{"compound": "Ga2Al6N7P", "space_group": "P3m1", "system": "Zn substituting for Ga (next to 1 N), 12.5% Zn", "method": "DFT-PBEsol", "density of states within about 0.4 eV of the Fermi energy [states/eV per atom]": 0.058}
{"compound": "ScHf3Pt2", "space_group": "#26", "method": "DFT-HSE06", "density of states within about 0.4 eV of the Fermi energy [states/eV per atom]": 0.383}
{"compound": "TaRhCu2", "space_group": "#119", "system": "neutral missing Ta atom, 36-atom cell", "method": "HSE03", "density of states within about 0.4 eV of the Fermi energy [states/eV per atom]": 0.303}
{"compound": "half-Heusler MnPtSn", "space_group": "#216", "method": "DFT (LDA)", "density of states within about 0.4 eV of the Fermi energy [states/eV per atom]": 0.649, "spin polarization near the Fermi level [%]": -15.91, "maximum local spin moment [Bohr magnetons]": 3.506, "observed": "ordered moment = 3.52 μB (cubic half-Heusler, for Mn, 2 K, powder neutron diffraction)"}
{"compound": "Y2Cu3Si", "space_group": "Pmm2", "system": "Al substituting for Si, 1 in 4", "method": "optB86b-vdW", "density of states within about 0.4 eV of the Fermi energy [states/eV per atom]": 0.599}
{"compound": "IrSn", "space_group": "#164", "method": "DFT-r2SCAN", "density of states within about 0.4 eV of the Fermi energy [states/eV per atom]": 0.395}
{"compound": "Al3B5P5As3", "space_group": "#156", "method": "DFT-PBEsol", "density of states within about 0.4 eV of the Fermi energy [states/eV per atom]": 0.123}
{"compound": "Rh2PtSn", "space_group": "P4/mmm", "method": "rev-vdW-DF2", "density of states within about 0.4 eV of the Fermi energy [states/eV per atom]": 0.854}
{"compound": "δ′-NbN", "space_group": "P63/mmc", "system": "Ga substituting for Nb, 1 in 24", "method": "DFT-HSE06", "density of states within about 0.4 eV of the Fermi energy [states/eV per atom]": 0.195}
{"compound": "FeCo2PtNi4", "space_group": "#123", "system": "Pd dopant on a Pt site, 1 in 4", "method": "DFT-r2SCAN", "density of states within about 0.4 eV of the Fermi energy [states/eV per atom]": 0.740, "spin polarization near the Fermi level [%]": -64.06, "M_tot per cell [Bohr magnetons]": 41.28, "maximum local spin moment [Bohr magnetons]": 3.144}
{"compound": "ScTiNi", "space_group": "#189", "system": "Nb dopant on a Sc site, 1 in 9", "method": "DFT-r2SCAN", "density of states within about 0.4 eV of the Fermi energy [states/eV per atom]": 0.813}
{"compound": "Sr5Pb3F", "space_group": "#69", "system": "neutral missing Pb atom (9-fold site), 36-atom cell", "method": "DFT-HSE06", "density of states within about 0.4 eV of the Fermi energy [states/eV per atom]": 0.443}
{"compound": "TaMo4S6Se4", "space_group": "#8", "system": "I dopant on a Se site (site 2 of 4), 1 in 8", "method": "HSE06+D3(BJ)", "density of states within about 0.4 eV of the Fermi energy [states/eV per atom]": 0.113}
{"compound": "HfZr3NbN5", "space_group": "#8", "system": "O dopant on a N site (site 5 of 5), 1 in 15", "method": "DFT-PBEsol", "density of states within about 0.4 eV of the Fermi energy [states/eV per atom]": 0.324}
{"compound": "Mg5Al9", "space_group": "#166", "method": "mBEEF", "density of states within about 0.4 eV of the Fermi energy [states/eV per atom]": 0.398}
{"compound": "SrAu3Ag2", "space_group": "P6/mmm", "system": "neutral Ag-on-Au antisite, 36-atom cell", "method": "SOGGA", "density of states within about 0.4 eV of the Fermi energy [states/eV per atom]": 0.383}